According to r2SCAN0, wurtzite BeO in P63mc has a lattice constant a of 2.675 Å and a lattice constant c of 4.342 Å. Measurements on it find a = 2.698 Å. According to vdW-DF3-opt2, Cs<sub>2</sub>CO<sub>3</sub> in P2<sub>1</sub>/c has a lattice constant a of 6.091 Å, a lattice constant b of 10.152 Å, a lattice constant c of 8.009 Å and a cell angle β of 97.81 degrees. At the HSE06+D3 level, zircon-type VLuO<sub>4</sub> (remark: the highest of several in any direction) shows a LO phonon at Γ of 1011 cm⁻¹. According to r2SCAN+D3, CuCs<sub>2</sub>Cl<sub>4</sub> in Pnma has a formation energy of -1.70 eV/atom. At the optB86b-vdW level, fcc Ir in Fm-3m shows a volume of 14.3 Å³/atom. Measurements on it find a volume of 14.15 Å³/atom (diffraction). According to AM05, Al<sub>2</sub>FeO<sub>4</sub> in Fd-3m has a lattice constant a of 8.136 Å. In experiments on it, a = 8.135 Å (hercynite (spinel)). According to vdW-DF2, cubic TaKO<sub>3</sub> has a bulk modulus of 178 GPa. In experiments on it, the bulk modulus is 235 GPa (cubic perovskite, adiabatic). At the MS2 level, half-Heusler PtYSb shows a lattice constant a of 6.548 Å. When it is measured, a = 6.532 Å (powder). At the PBE+D3 level, zircon-type VHoO<sub>4</sub> shows a formation energy of -3.06 eV/atom. At the revTPSS level, pretulite (ScPO<sub>4</sub>) (remark: without LO-TO splitting) shows a highest zone-center phonon frequency of 1060 cm-1. According to BEEF-vdW, Eu<sub>3</sub>S<sub>4</sub> in I-43d has a lattice constant a of 8.682 Å. In experiments on Eu3S4 (I-43d), a = 8.534 Å (Th3P4 type). At the revPBE+D3 level, K2Zn(CN)4 in Fd-3m shows a volume of 23.2 Å³/atom. Experimentally, K2Zn(CN)4 (Fd-3m) has a volume of 22.41 Å³/atom (diffraction).